AuSCl (P-1, no. 2); r2SCAN+D3(BJ); volume 24 Å³/atom
RbF2 (I4/mmm), +1% uniaxial strain along [100]; AM05; volume 19 Å³/atom
Cs2AgCl (P4/mmm, no. 123); DFT-PBEsol; volume 37 Å³/atom
Cd3Zn2Te5 (R3m, no. 160); HSEsol; volume 32 Å³/atom
MAX-phase Ta2GaC, uniaxially strained by +2.4% along [1-100]; MACE-MPA-0 (machine-learned potential); volume 15 Å³/atom
ScGa2 (Cmcm); DFT-PBEsol; volume 18 Å³/atom; vs observed: ScGa2 (Imma): volume 18.06 Å³/atom (diffraction)
Ba3Au2Zn2As4 (P-3m1, no. 164); M06-SX; volume 26 Å³/atom
MoSeTe (P-3m1, no. 164); r2SCAN+rVV10; volume 23 Å³/atom
ZnAgRhH6 (F-43m, no. 216); DFT (r2SCAN); volume 8 Å³/atom
MnOsSi4 (P4/mmm, no. 123); PET-OMat-S (machine-learned potential); volume 14 Å³/atom
Na4Be4AsP3 (I4mm, no. 107); r2SCAN-L; volume 16 Å³/atom
Fr2CuAgTiS4 (C222), -1% uniaxial strain along [010]; SCAN+rVV10; volume 26 Å³/atom
Al2PAs (P-4m2, no. 115), under an applied pressure of 2 GPa; PET-MAD-S 1.6+D3(BJ) (machine-learned potential); volume 21 Å³/atom
zinc(II) selenide (P42/mnm, no. 136); vdW-DF3-opt2; volume 24 Å³/atom; vs observed: ZnSe (F-43m): volume 22.55 Å³/atom (diffraction)
Ba2MnZn2As2O2 (I4/mmm, no. 139); r2SCAN+rVV10; volume 19 Å³/atom
Re4S3Se5 (P3m1, no. 156); r2SCAN+rVV10+SOC; volume 20 Å³/atom
BePbS2 (Pmc21); hybrid DFT (HSE06); volume 24 Å³/atom
Ba2Ta2Se2OF2 (I4/mmm, no. 139); DFT (r2SCAN); volume 20 Å³/atom
GeSi3 (P2/m, no. 10); DFT (r2SCAN); volume 21 Å³/atom
CsRbLi2Te2 (P4mm, no. 99); r2SCAN+D4; volume 34 Å³/atom
Ti3AuZn2 (P4mm, no. 99); hybrid DFT (HSE06); volume 16 Å³/atom
CaCo2Si2 (I4/mmm, no. 139); DFT (r2SCAN); volume 15 Å³/atom
Ge2Si (Imm2, no. 44), uniaxially strained by -1.5% along [001]; PET-OMat-S (machine-learned potential); volume 22 Å³/atom
barium aluminum niobate (Fm-3m, no. 225), under an applied pressure of 3 GPa; DFT-PBEsol; volume 12 Å³/atom